{"compound": "Mg3Sc4Hf (1 1 0)", "space_group": "P4/mmm", "system": "slab thickness = 9.1 Å", "method": "r²SCAN", "vacuum work function [eV]": 3.38}
{"compound": "Sr3Pt7Zn2", "space_group": "C2/m", "system": "Ga substituting for Zn, 1 in 6", "method": "BEEF-vdW", "remark": "doubtful: it includes the strain energy of another functional's geometry", "substitution energy E_sub [eV]": -0.36}
{"compound": "β-B3Si", "system": "Mn dopant on a Si site (Mn_Si) (site 1 of 2), on 1 of 16 sublattice sites", "experiment": "undoped B3Si (Imma): band gap 2.0 eV (diffuse reflectance)", "method": "HISS", "computed largest energy gap near the Fermi level [eV]": 1.551, "computed energy separation between the highest filled and lowest empty states [eV]": 1.551, "net spin magnetic moment per cell [Bohr magnetons]": 3, "largest local magnetic moment (spin contribution) [Bohr magnetons]": 3.723}
{"compound": "Y4O", "space_group": "Pm-3m", "method": "r²SCAN+SOC", "density of states within about 0.4 eV of the Fermi energy [states/eV per atom]": 1.180}
{"compound": "LaPt", "space_group": "Fm-3m", "experiment": "LaPt (Cmcm): band gap 0 eV (a metal, no gap)", "method": "sX-LDA", "computed electronic band gap [eV]": 0.00}
{"compound": "Fe4Co3", "space_group": "R-3m", "method": "HSE06", "computed electronic band gap [eV]": 0.00}
{"compound": "Rb2FeI4", "space_group": "P2_1", "method": "HSE06", "computed energy separation between the highest filled and lowest empty states [eV]": 3.378, "largest local magnetic moment (spin contribution) [Bohr magnetons]": 3.648}
{"compound": "InVSe2 (11-20)", "space_group": "P-6m2", "system": "slab thickness = 9.8 Å", "method": "HSE06", "computed electronic band gap [eV]": 0.00}
{"compound": "Sc6Te4S", "space_group": "C2/m", "method": "r²SCAN+SOC", "ΔE_f [eV atom⁻¹]": -1.26}
{"compound": "AuAlS2", "space_group": "P4_2/m", "method": "mTASK", "electron effective mass m* [m_e]": 0.58}
{"compound": "TiSiC2 (0 1 0)", "space_group": "Pmc2_1", "system": "slab thickness = 11.9 Å", "method": "HSE06", "valence band maximum below the vacuum level [eV]": 3.96}
{"compound": "Ga4N3P", "space_group": "Pm", "method": "SevenNet-l3i5 (machine-learned potential)", "mean atomic volume [Å^3/atom]": 13.5}